We ran MACE-MPA-0 (machine-learned potential) on NaAgSe (space group P4/nmm) (+1.5% biaxial strain in the (001) plane, other dimensions held) and found that its total energy per atom referenced to zero strain is 2.144 meV per atom and its average in-plane stress (tensile positive) is 0.986 GPa. When Sn2SSe3 (space group P-3m1) (-0.5% biaxial strain in the (0001) plane) is calculated with r2SCAN+D3(BJ), the theoretical min. direct gap is 1.297 eV. We ran optB86b-vdW on Nb₂S₂SeTe (space group P3m1) (P3m1 order with 27% unlike pairs) (remark: doubtful) and found that its density of states within about 0.4 eV of the Fermi energy is 0.799 states/eV per atom. We ran GGA-PBEsol on MoO₆W (space group Amm2) (+1.6% biaxial strain in the (001) plane) and found that its lattice parameter along the a axis is 7.511 Å, its b-axis lattice constant is 5.574 Å, its unit-cell parameter c is 5.435 Å, its density is 5.485 g cm⁻³, its ⟨d_NN⟩ is 1.798 Å and its minimum first-shell coordination distance d_min of Mo is 1.740 Å. We ran r2SCAN meta-GGA on H₈Li₃N₄Na (space group C2) (at 1.5 GPa) and found that its cell volume per atom is 8.3 Å3/atom. We ran r2SCAN meta-GGA on an isolated sheet of In₆SSe₄Te (+1.6% uniaxial strain in its plane, at right angles to a shortest lattice vector) and found that its total energy per atom referenced to zero strain is 1.409 meV per atom and its uniaxial stress (tension positive) is 0.818 N/m. We ran GGA-PBEsol on HgPb₂STe₂ (space group P3m1) (on the lattice of Cd2HgSTe2) and found that its ⟨d_NN⟩ is 2.810 Å and its Pb-site bond length averaged over the 4 nearest neighbours is 2.941 Å. We ran GGA-PBEsol on cuprite-type Ag₂O and found that its cell volume per atom is 17.6 Å3/atom. In experiments on it, the volume is 17.50 Å³/atom (diffraction).